Calculated properties

* BaPtAl3 in I4mm: DFT-HSE06 bulk elastic modulus 72 GPa
* K2TaNbO6 in Cm: DFT-PBEsol bulk elastic modulus 162 GPa
* Ca4La3YZn4 in Cm: optB88-vdW computed electronic band gap 0.00 eV
* Rb3PTe4 in I-43m: HLE17 m_h* (harmonic average over directions) 1.493 mₑ
* Al3Au4Zn in P4/mmm: rSCAN (remark: doubtful: it includes the strain energy of another functional's geometry) formation energy -0.25 eV/atom
* CsAuCdSe2 in Cmme: PBEsol+D3 electron band mass 0.28 mₑ
* BaHfP2 in R-3m: DFT (LDA) formation energy -1.17 eV/atom
* Ti3Mn2Fe in P4/mmm, under biaxial strain of +1.5% in the (001) plane: DFT-PBEsol DOS near E_F (about ±0.2 eV) 0.826 states/eV per atom, DOS spin polarization near E_F -37.74 %, largest atomic spin magnetic moment 0.796 μ_B, E_strained − E_unstrained 6.505 meV atom⁻¹, half-trace of the in-plane stress tensor (compression negative) 5.534 GPa
* RbBiTe2 in R-3m: DFT-PBEsol mass per unit volume 6.036 g cm⁻³, nearest-neighbor distance averaged over all atoms 3.263 Å, unit cell dimension a 4.538 Å, lattice parameter c 25.43 Å, average distance from the Te site to its 3 nearest neighbors 3.142 Å
* Mg3GeO in Pm-3m: TPSS cell volume per atom 15.2 Å3/atom
* CdMgZn3STe4 in Cm: DFT-HSE06 mass per unit volume 5.006 g cm⁻³, nearest-neighbor distance averaged over all atoms 2.574 Å, unit cell dimension a 22.50 Å, b 4.350 Å, lattice parameter c 6.165 Å, interaxial angle β in the conventional cell 105.7 °
* MgZnO2 in P-4m2: r2SCAN+rVV10 computed minimum direct band gap 2.481 eV; vs measured: MgZnO2 (alloy, P63mc): band gap 4.5 eV (film)
* Zr4SnGe in Imma: r2SCAN+D3(BJ)-ATM+SOC cell volume per atom 21.4 Å3/atom
* Cd3AsBr3 in Pm: OFR2 cell volume per atom 31.6 Å3/atom
* Fr2AgGaF6 in Fm-3m, under biaxial strain of -0.75% in the (111) plane: HSE03 (remark: without LO-TO splitting) ω_max(Γ) 499 1/cm
* MgAgAs-type LuNiSb, at a pressure of 2 GPa: DFT-HSE06 computed electronic band gap 0.38 eV
* HfVSi2C4 in P3m1: SevenNet-0 (machine-learned potential) cell volume per atom 11.9 Å3/atom
* PdInSn in Cmmm: DFT-PBEsol mass per unit volume 8.884 g cm⁻³, nearest-neighbor distance averaged over all atoms 2.809 Å, unit cell dimension a 6.373 Å, b 12.44 Å, lattice parameter c 3.206 Å, average distance from the Pd site to its 11 nearest neighbors 2.907 Å
* SrCdSn2O6 in R3: DFT-PBEsol minimum optical phonon frequency ω_min at the Γ point (imaginary modes negative) 94.63 1/cm, average electronic part of the relative permittivity 4.890, static refractive index n(0) averaged over directions 2.211, double refraction (n_e − n_o) -0.039
* Mg4HgO5 in I4/m: SevenNet-0 (machine-learned potential) elastic stiffness constant C44 83.60 GPa, Poisson's ratio from the Hill-averaged bulk and shear moduli 0.311, longitudinal sound speed in the polycrystalline material 6.409 km s⁻¹, transverse elastic wave velocity in the polycrystal 3.356 km s⁻¹, Debye temperature from elastic constants 504.6 K
* TiWGeSi3 in P4mm: DFT-PBEsol formation energy -0.39 eV/atom
* In3AlSbP3 in Pm: DFT-PBEsol cell volume per atom 26.0 Å3/atom
* zinc silicate phase II, at a pressure of 3 GPa: DFT-r2SCAN static dielectric constant 9.3; vs measured: Zn2SiO4 (willemite, R-3) at ambient pressure: static permittivity 6.6 (ceramic, microwave frequency)
* Ni4NbWAl6 in C2/m: DFT-HSE06 Debye temperature from elastic constants 477.3 K